Ta4Nb3 (R-3m) by DFT-PBEsol -> electron-phonon resistivity at 300 K 16.5 micro-ohm cm
SnPbGe4 (Imm2), +2.25% shear deformation between [010] and [100] by hybrid DFT (HSE06) -> DOS near EF (about ±0.2 eV) 0.096 states/eV per atom, E(ε) − E(0) 1.046 meV per atom, τ_shear 0.540 GPa
gamma-TiCu (P4/nmm), (100) plane strained biaxially by +2.4% by DFT (r2SCAN) (remark: without LO-TO splitting) -> ω_max(Γ) 301 1/cm
Pt3Cu2 (R-3m) by PET-OMat-S (machine-learned potential) (remark: without LO-TO splitting) -> ω_max(Γ) 233 1/cm
InBiO4 (P2/c), (001) plane strained biaxially by +1.5% by DFT (r2SCAN) -> unit cell dimension a 5.021 Å, lattice parameter b 5.964 Å, lattice parameter c 5.323 Å, volumetric mass density 8.083 g/cm3, mean nearest-neighbour (NN) spacing 2.094 Å, smallest first-neighbour distance of bismuth 2.057 Å
Be3N2 (P63/mmc) by hybrid DFT (HSE06) -> calculated smallest direct gap 6.191 eV [lab value: Be3N2 (Ia-3): band gap 3.8 eV (film, ellipsometry)]
Fe2Si (P-3m1), (0001) plane strained biaxially by +1% by DFT (r2SCAN) (remark: doubtful) -> lowest Γ-point phonon frequency excluding acoustic modes (imaginary reported as negative) 127.3 1/cm
Mn2AlGe (I4mm), ε = +2% along [110], all other strain components zero by DFT (r2SCAN) -> mean nearest-neighbour (NN) spacing 2.425 Å, smallest first-neighbour distance of manganese 2.331 Å, distance from Mn to its farthest first-shell neighbor 2.916 Å
A15 V3Ga (Pm-3n) by hybrid DFT (HSE06) -> lowest Γ-point phonon frequency excluding acoustic modes (imaginary reported as negative) -152.3 1/cm
CsCl-type CoHf by DFT-PBEsol -> V/N 15.1 Å^3/atom [lab value: volume 15.84 Å³/atom (diffraction)]
Zr3PbO8 (P-43m) by PET-OMat-S+D3(BJ) (machine-learned potential) (remark: without LO-TO splitting) -> ω_max(Γ) 651 1/cm
Sn2GeSiAs4 (I-42m) by DFT (r2SCAN) -> lowest Γ-point phonon frequency excluding acoustic modes (imaginary reported as negative) 54.29 1/cm
SiGeC3 (Cm) by DFT (r2SCAN) -> V/N 10.4 Å^3/atom
Sr2Li2CoO2S2 (I4/mmm), uniaxial strain ε = +0.75% along [001] by MACE-MPA-0 (machine-learned potential) (remark: doubtful: it relaxed to a cell whose proportions differ from the given one's by over 8%) -> V/N 16.2 Å^3/atom
Zr2Si (P-62m) by hybrid DFT (HSE06) -> DOS near EF (about ±0.2 eV) 0.416 states/eV per atom
MgLu2GeO6 (R3), (0001) plane strained biaxially by -1.2% by DFT-PBEsol -> static relative permittivity 13.3